Calculated properties

Within PBE+SOC, lutecium (Lu) (P6₃/mmc) is found to have an average volume per atom of 29.0 Å³/atom. As measured, it has a volume of 29.50 Å³/atom (diffraction).
Within PBEsol, ScAlO3 (C2/m) is found to have an average volume per atom of 11.2 Å³/atom. In experiments on ScAlO3 (Pnma), the volume is 9.30 Å³/atom (293 K, diffraction).
ordered Hf₀.₂₅Zr₀.₂₅Ti₀.₅Se₂ (Pmm2) (-2% biaxial strain in the (001) plane) was studied in CHGNet 0.3.0 (machine-learned potential), where its average volume per atom equals 24.3 Å³/atom.
Within LDA, MgCuO₂ (magnesium copper oxide) (P-6m2) (+2% biaxial strain in the (0001) plane, other dimensions held) is found to have a density of electronic states g(E) within roughly 0.2 eV on either side of the Fermi level of 0.454 states/eV per atom, a mean Fermi velocity ⟨v_F⟩ of 2.883 10⁵ m/s and an average in-plane stress (tensile positive) of 5.887 GPa.
Within MACE-MPA-0 (machine-learned potential), IrCoSi₂ (iridium cobalt silicide) (P2₁) (remark: without LO-TO splitting) is found to have a highest Γ-point phonon frequency of 409 1/cm.
Within PBE, MgZn2HgSe4 (Pmm2) (+0.5% biaxial strain in the (001) plane) is found to have a longest center-to-vertex distance in the Mg coordination polyhedron of 2.590 Å and an ε_⊥ (normal to the (001) plane) of -0.610 %.
B2 AgMg was studied in r2SCAN+D3(BJ), where its average volume per atom equals 17.6 Å³/atom. In the lab, AgMg (Pm-3m) shows a volume of 16.85 Å³/atom (diffraction).
Within r2SCAN, Cd6SeSTe4 (P3) (+1.2% uniaxial strain along [1-100]) is found to have an average volume per atom of 32.5 Å³/atom.
Within PBEsol, Ba2ScTaO6 (Amm2) is found to have a theoretical minimum vertical band gap of 1.716 eV. In experiments on Ba2ScTaO6 (Fm-3m), the band gap is 4.66 eV (powder, diffuse reflectance).
Within BLYP, CsAuAgCl3 (Ama2) (+1.2% biaxial strain in the (001) plane) is found to have a theoretical minimum vertical band gap of 2.012 eV.
Within PBE, PbV₂P₄O₁₄ (P-1) is found to have a magnetic moment of 0.19 μB/atom.
ordered Ge₀.₅Si₀.₅O₂ (P321) (+2% biaxial strain in the (0001) plane) was studied in PBE (remark: doubtful), where its hole eff. mass (directional harmonic avg.) equals 2.209 m_0.
HgZnSSe (R3m) was studied in Stillinger-Weber (force field), where its average volume per atom equals 23.8 Å³/atom.
Within PET-MAD-S 1.6 (machine-learned potential), CuAu-ordered GaSb₀.₅As₀.₅ is found to have an average volume per atom of 25.8 Å³/atom.
Within r2SCAN0, rutile iron difluoride (P4₂/mnm) (+1% uniaxial strain along [100]) is found to have a theoretical bandgap energy of 4.65 eV.
Within PBE, trigonal platinum dibismuthide (P31m) is found to have a lattice constant a of 6.677 Å, a c lattice constant of 6.315 Å, a density of 12.53 g/cm³, a mean distance to the closest neighbouring atom of 2.823 Å, a shortest Pt nearest-neighbour distance of 2.778 Å and a longest center-to-vertex distance in the Pt coordination polyhedron of 3.014 Å. Measurements on it find a = 6.571, c = 6.159 Å (trigonal layered, single crystal). Measurements on PtBi2 (pyrite, Pa-3) find a density of 13.526 g/cm³ (298 K).
Pb₂RuSnO₆ (lead ruthenium tin oxide) (P4/mmm) was studied in SevenNet-l3i5 (machine-learned potential), where its average volume per atom equals 13.4 Å³/atom.
Within PBE+D3, ordered Cd₀.₂₅Zn₀.₇₅Se (Pmm2) (+1.2% biaxial strain in the (100) plane) is found to have a hole eff. mass (directional harmonic avg.) of 0.190 m_0.
Within LDA, aluminum orthoniobate (AlNbO₄) (P-4m2) (remark: doubtful) is found to have a hole eff. mass (directional harmonic avg.) of 0.998 m_0.
B2 cobalt monosilicide was studied in PBE, where its average volume per atom equals 10.8 Å³/atom.
LaYSc2O6 (P-3m1) (+2% biaxial strain in the (10-10) plane) was studied in PBE, where its theoretical minimum vertical band gap equals 3.175 eV.
KMnS₂ (potassium manganese sulfide) (C2/c) (-0.8% uniaxial strain along [100]) was studied in PBE, where its maximum spin magnetic moment on a single atom equals 1.713 μ_B, its total energy per atom referenced to zero strain equals 0.167 meV/atom and its applied uniaxial stress (σ > 0 for tension) equals -0.207 GPa.
Within MACE-MPA-0+D3(BJ) (machine-learned potential), SC16 gallium monoarsenide (Pa-3) (-1.5% biaxial strain in the (111) plane) is found to have a total energy per atom referenced to zero strain of 3.591 meV/atom and an average in-plane stress (tensile positive) of -1.844 GPa.
Within PET-OMat-S (machine-learned potential), LaFeAl₂O₆ (lanthanum iron aluminum oxide) (R32) (remark: not the ground state) is found to have a lowest optical-branch frequency at the BZ center (negative for an imaginary mode) of -211.7 1/cm.